Crystal, Symmetry, Method, Bulk modulus [GPa], measured
Li2InAlGe2, "P-4m2, no. 115", r²SCAN, 56, -
MnCo3, "P6_3/mmc, no. 194", GGA-PBEsol, 224, -
Sc2Mn3Si, "P6_3/mmc, no. 194", r²SCAN, 78, -
FePtSi2, "P2_1/m, no. 11", r²SCAN, 185, -
TeSeO4, "P2_1, no. 4", r2SCAN+rVV10, 34, -
Lu3InC, "Cmcm, no. 63", r²SCAN, 82, -
Cs4(CN)Br3, "Aem2, no. 39", r²SCAN, 15, -
Ba5Ti4Ge(BO3)10, "C2/c, no. 15", r2SCAN+rVV10, 112, -
ZnSnSb2, R3m, r2SCAN+rVV10, 48, "ZnSnSb2 (I-42d): bulk modulus = 52.6 GPa (polycrystal, from pulse-echo speeds of sound extrapolated to zero porosity)"
Ti3Mn5Al, "C2/m, no. 12", r²SCAN, 65, -
Ru2B3, "P6_3/mmc, no. 194", r²SCAN, 316, -
HfNb4C5, "I4/m, no. 87", r²SCAN, 299, -
Fe3VO7, R3m, r2SCAN+U, 138, -
Fe2Ru3Si, P-3m1, r²SCAN, 256, -
NaTlBr4, P212121, r2SCAN+rVV10, 15, -
MgGeO3, "P6_3/mmc, no. 194", r²SCAN, 171, "MgGeO3 (ilmenite, R-3): bulk modulus = 187 GPa"
KSr2Ni2O6, C2/c, r2SCAN+U, 113, -
Ti3Cr3GaGe2, "P-6, no. 174", r²SCAN, 97, -
CuMg4Ni3O8, "C2/m, no. 12", r2SCAN+U, 184, -
ZrTi3Cr2Mn6, "P3m1, no. 156", r²SCAN, 60, -
CuCl2, "I4_1/a, no. 88", r2SCAN+U, 19, -
SrCaAu2As2, "P-3m1, no. 164", r²SCAN, 66, -
VMo2O5, Cc, r2SCAN+U, 196, -
Mo2Si2O7, P21/c, r2SCAN+U, 153, -